Within MACE-MPA-0 (machine-learned potential), Ce2HfN2S2 in I4/mmm is found to have a shear modulus (Hill average) of 66.31 GPa, a Young's modulus (Hill average) of 162.8 GPa, an elastic constant C11 of 217.3 GPa, an elastic constant C12 of 65.37 GPa, an elastic constant C13 of 33.38 GPa and an elastic constant C33 of 201.1 GPa.
RbYbSe2 in R-3m (-1% biaxial strain in the (0001) plane) was studied in MACE-MPA-0 (machine-learned potential) (remark: doubtful: it relaxed to a cell whose proportions differ from the given one's by over 8%), where its energy relative to the unstrained cell equals 0.715 meV/atom and its mean in-plane stress, positive in tension equals -0.347 GPa.
Within DFT-LDA, RbCuF6 in R-3m (on the lattice of RbAgF6) is found to have a hole mass (harmonic mean over directions) of 5.375 m_e.
Within r²SCAN, Mg2Sb2O7 in P-1 (remark: doubtful) is found to have a volume of 12.3 Å³ per atom.
W2S in C2/m was studied in r²SCAN, where its formation energy equals -0.06 eV per atom.
In4GaP3As2 in Cm was studied in PET-MAD-S 1.6 (machine-learned potential), where its bulk modulus equals 62 GPa.
Rb2KCu3Sb2 in R-3m was studied in r²SCAN, where its median energy of the optical transitions equals 3.407 eV.
Within rMS-RPBEl, Mg5Zn in Amm2 (+3% biaxial strain in the (100) plane) is found to have a computed band gap of 0.00 eV.
SrScS2 in P4/mmm was studied in PET-OMat-S (machine-learned potential), where its energy relative to the R-3m order equals 150.5 meV/atom.
Within PET-OMat-S+D3(BJ) (machine-learned potential), HfMnRhGe in F-43m is found to have a lowest optical phonon at the zone centre (negative if imaginary) of 178.9 cm⁻¹.
rhombohedral BiFeO3 in R3c (+3.6% shear strain between [0001] and [11-20]) was studied in PBEsol+DMFT, where its computed band gap equals 3.00 eV.
CO2 phase III was studied in DFT-LDA, where its volume equals 11.8 Å³ per atom. In the lab, CO2 (Pa-3) shows a volume of 14.82 Å³/atom (150 K, diffraction).